{"formula": "orthorhombic Pt4SiGe", "sg": "Imma, #74", "xc": "DFT-HSE06", "calculated bandgap energy [eV]": 0.00}
{"formula": "tetragonal ZnCdMg2O4", "sg": "P-4m2, #115", "xc": "PET-OMat-S (machine-learned potential)", "bulk modulus K [GPa]": 111}
{"formula": "cubic BiSnPd4", "sg": "F-43m, #216", "xc": "DFT-PBEsol", "formation energy from the elements [eV per atom]": -0.14}
{"formula": "hexagonal Al3NiMg2", "sg": "P6_3/mmc, #194", "xc": "DFT-HSE06", "remark": "doubtful: it includes the strain energy of another functional's geometry", "formation energy from the elements [eV per atom]": -0.26}
{"formula": "cubic Cu3Si", "sg": "Pm-3m, #221", "case": "same cell size and shape as Cu3Ge", "xc": "mBEEF", "N(E) within ~0.2 eV of E_F [states/eV per atom]": 0.297, "⟨v_F⟩ [10⁵ m/s]": 9.917}
{"formula": "CV2", "sg": "P-3m1", "case": "+3% uniaxial strain along [0001]", "xc": "HSE12", "calculated bandgap energy [eV]": 0.00, "measured": "unstrained VC0.5 (alloy, orthorhombic, Pbcn): band gap 0 eV (a metal, no gap)"}
{"formula": "orthorhombic MoTi3", "sg": "Immm, #71", "xc": "DFT-HSE06", "N(E) within ~0.2 eV of E_F [states/eV per atom]": 0.869, "⟨v_F⟩ [10⁵ m/s]": 3.470}
{"formula": "hexagonal SnZnSr", "sg": "P6_3/mmc, #194", "xc": "DFT-PBEsol", "bulk modulus K [GPa]": 42}
{"formula": "NaCl-type YAs", "xc": "DFT-PBEsol", "highest zone-center phonon frequency of the computed cell [cm-1]": 202.6}
{"formula": "chalcopyrite InAgTe2", "case": "biaxially strained by -1.6% in the (100) plane", "xc": "DFT-r2SCAN", "remark": "without LO-TO splitting", "highest-frequency Γ mode without LO–TO splitting [cm-1]": 167, "measured": "unstrained InAgTe2 (I-42d): highest zone-centre phonon 168 cm⁻¹ (far-infrared reflectivity)"}
{"formula": "orthorhombic SnAg2BaS4", "sg": "I222, #23", "case": "ε_[010] = -3.6%, uniaxial", "xc": "GW (G0W0 from HSE06)", "calculated direct gap E_g,dir [eV]": 2.544}
{"formula": "cubic GaCo2Ge", "sg": "Fm-3m, #225", "xc": "DFT (LDA)", "calculated bandgap energy [eV]": 0.00}